With DFT-PBE, we obtain for orthorhombic LaOS [Cmce, orthorhombic] a bulk modulus of 86 GPa.
Calculations on orthorhombic Cu₂Se₄SiTl₂ [Ibam, orthorhombic] with r2SCAN+rVV10 yield a bulk modulus of 40 GPa.
Calculations on orthorhombic B₄FeNi₃Tm [Pmn2₁, orthorhombic] with DFT-PBE yield a bulk modulus of 219 GPa.
Calculations on NaAlSe2 [I4/mcm] with r2SCAN+rVV10 yield a bulk modulus of 35 GPa.
Calculations on tetragonal FO₂RbTi [P4/mmm, tetragonal] with r2SCAN+rVV10 yield a bulk modulus of 146 GPa.
Calculations on YAlSi [Cmcm] with DFT-r2SCAN yield a bulk modulus of 94 GPa.
Calculations on orthorhombic CsCuNpTe₃ [Cmcm, orthorhombic] with r2SCAN+rVV10 yield a bulk modulus of 26 GPa.
With DFT-r2SCAN, we obtain for tetragonal Na₂PRh [P4/nmm, tetragonal] a bulk modulus of 23 GPa.
With r2SCAN+rVV10, we obtain for orthorhombic AgCsTe₃Zr [Cmcm, orthorhombic] a bulk modulus of 29 GPa.
Calculations on tetragonal As₃RbZn₄ [P4/mmm, tetragonal] with r2SCAN+rVV10 yield a bulk modulus of 41 GPa.
Calculations on tetragonal CeO₄V [I4₁/amd, tetragonal] with r2SCAN+U yield a bulk modulus of 114 GPa. Measurements on it find a bulk modulus of 125 GPa (zircon, powder, 300 K, high-pressure synchrotron XRD).
Calculations on Zr2AgB2 [P63/mmc] with DFT-r2SCAN yield a bulk modulus of 134 GPa.